ferroelectric LiNbO3 (R3c), started as R3c by HSE06@PBE -> computed VBM–CBM gap 5.45 eV [measured: band gap = 3.88 eV (UV absorption edge)]
ordered Si0.25Ge0.75O2 (C2), (010) plane strained biaxially by -0.8% by PBE -> computed VBM–CBM gap 3.64 eV
Bi3Te2Se (P3m1), -4.5% uniaxial strain along [1-100] by HSE06 -> computed VBM–CBM gap 0.00 eV
ordered Al0.5In1.5O3 (R3), (10-10) plane strained biaxially by -2% by PBE -> computed VBM–CBM gap 1.65 eV
AsSbSeTe2 (C2/m) by LDA -> computed VBM–CBM gap 0.00 eV
AgAsO3 (C2/c), +1.8% shear, axes [100] and [010] by PBE+D4 -> computed VBM–CBM gap 0.80 eV
CrTi3ZrN5 (I4mm) by HSE06 -> computed VBM–CBM gap 0.00 eV
GeBi3SbTe7 (P3m1), under 1 GPa by PBE -> computed VBM–CBM gap 0.29 eV
AlTaO4 (Cmmm) by LAK -> computed VBM–CBM gap 2.49 eV
GeSi2N4 (R3m), (11-20) biaxial strain, ε∥ = +3.6%, ε⊥ = 0 by HSE06@PBE -> computed VBM–CBM gap 3.50 eV
GaAl2N3 (Cm), +1% [100] uniaxial strain by HSE06@PBE -> computed VBM–CBM gap 4.39 eV [measured: GaAl2N3 (alloy, P63mc): band gap = 4.87 eV (film, optical transmittance and reflectance)]
Sb2Te3, sheet by PBEsol+D3 -> computed VBM–CBM gap 0.67 eV
HfSiO4 (I41/amd) by PBE -> computed VBM–CBM gap 5.31 eV [measured: HfSiO4 (amorphous): band gap = 6.0 eV]
ordered InGa0.5Al0.5O3 (Cm) by HSE06@PBE -> computed VBM–CBM gap 2.99 eV
ordered Sc0.5Al0.5N (P3m1), cell parameters taken from GaAlN2 by PBE0 -> computed VBM–CBM gap 5.08 eV
InScO3 (P3m1), (11-20) biaxial strain, ε∥ = +2.4%, ε⊥ = 0 by r2SCAN -> computed VBM–CBM gap 2.45 eV
ordered Cd0.5Zn0.5S0.5Se0.5 (Pmm2), under 1.5 GPa by GW (G0W0@PBE) -> computed VBM–CBM gap 1.89 eV [measured: Cd0.5Zn0.5S0.5Se0.5 (wurtzite, P63mc): band gap = 2.43 eV (film, 300 K, optical transmission)]
Sr2N (R-3m) by PBE -> computed VBM–CBM gap 0.00 eV
cubic perovskite PbSnO3 by PBEsol -> computed VBM–CBM gap 1.37 eV [measured: PbSnO3 (Fd-3m): band gap = 2.8 eV (powder, UV-vis diffuse reflectance)]
H2SeO4 (P212121) by LDA -> computed VBM–CBM gap 3.50 eV
Ge2CO6 (C2), +3% shear, axes [010] and [100] by r2SCAN -> computed VBM–CBM gap 4.39 eV
ordered Hf0.25Zr0.75O2 (Amm2) by HSE06 -> computed VBM–CBM gap 5.85 eV
anatase (TiO2) by revPBE -> computed VBM–CBM gap 2.17 eV [measured: band gap = 3.2 eV (anatase, bulk)]
ordered Cd0.5Zn0.5Te (P3m1) by PBEsol -> computed VBM–CBM gap 0.76 eV
MgSiO3 ilmenite by PBE0@PBE -> computed VBM–CBM gap 8.62 eV [measured: MgSiO3 (enstatite, Pbca): band gap = 8.8 eV (300 K, normal-incidence specular reflectance)]
BaSrOSe (P4/mmm) by PBEsol -> computed VBM–CBM gap 1.62 eV
Ga2CS (R3m) by HSE06@PBE -> computed VBM–CBM gap 1.71 eV
Mn2ZnO4 (I4_1/a) by PBEsol (remark: not the ground state) -> computed VBM–CBM gap 0.00 eV [measured: Mn2ZnO4 (spinel, I41/amd): band gap = 1.7 eV (p-type)]
Na2Zn2SiSe (P4mm), (001) plane strained biaxially by -1.5% by LDA (remark: doubtful: the gap is so narrow that the bands may be crossed or inverted) -> computed VBM–CBM gap 0.03 eV
Pb2ZrTiO6 (Amm2) by mBJ -> computed VBM–CBM gap 3.34 eV
MnRu3 (Pmmm) by rSCAN (remark: doubtful) -> computed VBM–CBM gap 0.00 eV
C, sheet, +1.2% biaxial strain in its plane by HSE06 -> computed VBM–CBM gap 0.00 eV